{"compound": "CaTiCl5", "space_group": "No. 15", "method": "r2SCAN", "atomic volume [Å³ per atom]": 26.8}
{"compound": "Sn4H6Cl10Ge4", "space_group": "No. 2", "method": "optB88-vdW", "remark": "doubtful: it includes the strain energy of another functional's geometry", "enthalpy of formation [eV per atom]": -0.45}
{"compound": "Sc3Fe2RuSi3", "space_group": "No. 38", "method": "PBEsol", "theoretical bandgap [eV]": 0.00}
{"compound": "NbVS2Se2", "space_group": "No. 164", "system": "spin polarization neglected", "method": "r2SCAN+rVV10", "average DOS within approximately ±0.4 eV of the Fermi level [states/eV per atom]": 0.581}
{"compound": "Ba2TiNbO6", "space_group": "No. 123", "method": "r2SCAN+rVV10", "average DOS within approximately ±0.2 eV of the Fermi level [states/eV per atom]": 0.212}
{"compound": "Fe3Si2", "space_group": "R-3m", "method": "AM05", "atomic volume [Å³ per atom]": 12.0}
{"compound": "C3S8", "space_group": "P-1", "system": "at 1 GPa", "method": "r2SCAN+D3(BJ)", "cell length a [Å]": 4.201, "lattice constant b [Å]": 9.015, "unit cell dimension c [Å]": 11.51, "ρ_calc [g/cc]": 2.299, "mean nearest-neighbour (NN) spacing [Å]": 1.742, "min. S–1NN distance [Å]": 1.646, "experiment": "C3S8 (P-1): a = 4.42, b = 9.136, c = 11.762 Å (X-ray diffraction, on the paper's own axes)"}
{"compound": "C28H15N5", "space_group": "P-1", "system": "at 1 GPa", "method": "HSE06+D3(BJ)", "atomic volume [Å³ per atom]": 9.6, "experiment": "C28H15N5 (P-1) at ambient pressure: volume 10.91 Å³/atom (293 K, diffraction)"}
{"compound": "KAgRuCl6", "space_group": "No. 149", "method": "r2SCAN", "enthalpy of formation [eV per atom]": -1.04}
{"compound": "Mn2SiGe", "space_group": "No. 4", "system": "(001) in-plane biaxial strain of +1.6%", "method": "LDA", "magnetic moment [Bohr magnetons per atom]": 0.46, "experiment": "unstrained MnSi0.5Ge0.5 (alloy, B20 cubic chiral, P213): saturation moment per atom 0.5 μB (high-field magnetization)"}
{"compound": "YLuN2", "space_group": "No. 164", "system": "(0001) in-plane biaxial strain of +1.2%", "method": "HSE06", "cell length a [Å]": 3.452, "unit cell dimension c [Å]": 16.63, "ρ_calc [g/cc]": 8.476, "mean nearest-neighbour (NN) spacing [Å]": 2.425, "min. Y–1NN distance [Å]": 2.438, "largest Y–ligand distance in the first coordination shell [Å]": 2.440}
{"compound": "Fe4Co3PdB4", "space_group": "No. 38", "method": "PET-OMat-S (machine-learned potential)", "enthalpy of formation [eV per atom]": -0.21}